DFT results

## delafossite InCuO2 (R-3m), +0.5% [0001] uniaxial strain
evGW@r2SCAN results
calculated Eg^dir: 2.813 eV

## CaPtAl intermetallic (P4/nmm)
LDA results
volume per atom: 20.0 Å³/atom
lab value: CaPtAl (Pnma): volume 19.82 Å³/atom (293 K, diffraction)